We ran DFT-PBE on Li$_{6}$TeS$_{2}$ [Immm] and found that its volume is 18 Å3/atom.
When Lu$_{2}$TlPb$_{2}$ [P4/mbm] is calculated with DFT-r2SCAN, the volume is 28 Å3/atom.
When K$_{3}$TaMn$_{2}$As$_{4}$ [Cm] is calculated with r2SCAN+rVV10, the volume is 27 Å3/atom.
When MnTa$_{2}$O$_{6}$ (manganese(II) tantalate) [P4$_{2}$/mnm] is calculated with DFT-r2SCAN, the volume is 12 Å3/atom. As measured, MnTa2O6 (Pbcn) has a volume of 11.71 Å³/atom (diffraction).
When Ba$_{2}$Bi$_{3}$ [Fmmm] is calculated with DFT-PBE, the volume is 40 Å3/atom. In the lab, Ba2Bi3 (Immm) shows a volume of 38.43 Å³/atom (293 K, diffraction).
When La$_{3}$Y$_{3}$FeSb$_{2}$ [P-62m] is calculated with DFT-r2SCAN, the volume is 30 Å3/atom.
We ran DFT-r2SCAN on Ar3Rb2K4Te3 [I4/mmm] and found that its volume is 38 Å3/atom.
We ran DFT-PBE on MnS$_{3}$ [Im-3] and found that its volume is 15 Å3/atom.
When LuGa$_{3}$ [P6$_{3}$/mmc] is calculated with DFT-r2SCAN, the volume is 18 Å3/atom. As measured, LuGa3 (Pm-3m) has a volume of 18.11 Å³/atom (diffraction).
We ran DFT-r2SCAN on CuAl [Pm-3m] and found that its volume is 13 Å3/atom. Experimentally, CuAl (C2/m) has a volume of 14.03 Å³/atom (diffraction).
We ran DFT-r2SCAN on ThFe$_{2}$B$_{2}$ [I4/mmm] and found that its volume is 13 Å3/atom.
When KTl [Fd-3m] is calculated with DFT-r2SCAN, the volume is 33 Å3/atom.
We ran DFT-r2SCAN on LiPt$_{4}$Zn$_{3}$ [P4/mmm] and found that its volume is 14 Å3/atom.
When Pb$_{2}$Fe$_{5}$O$_{10}$ [C2/m] is calculated with DFT-r2SCAN, the volume is 12 Å3/atom.
When AcOF [P4/nmm] is calculated with DFT-HSE06, the volume is 18 Å3/atom.
When BaFe$_{4}$S$_{5}$ [C2/m] is calculated with DFT-r2SCAN, the volume is 23 Å3/atom.
When LiYbSn [P-6m2] (spin-restricted) is calculated with DFT-r2SCAN, the volume is 24 Å3/atom.
When K$_{5}$As$_{2}$O$_{4}$(N$_{3}$)$_{3}$ [P1] is calculated with r2SCAN+rVV10, the volume is 17 Å3/atom.
When B2 CaPd is calculated with DFT-PBE, the volume is 22 Å3/atom.
We ran DFT-PBE on Lu$_{7}$Au$_{2}$Te$_{2}$ [Imm2] and found that its volume is 26 Å3/atom.
When Lu3Ta2N6 [I4/mmm] is calculated with DFT-r2SCAN, the volume is 13 Å3/atom.
We ran r2SCAN+U on CdNi$_{2}$O$_{3}$ [P-3m1] and found that its volume is 10 Å3/atom.
We ran r2SCAN+rVV10 on orthorhombic copper metagermanate [Pmma] and found that its volume is 12 Å3/atom. Experiment gives it a volume of 11.95 Å³/atom (diffraction).
We ran DFT-r2SCAN on BaHgGe [P63/mmc] and found that its volume is 30 Å3/atom.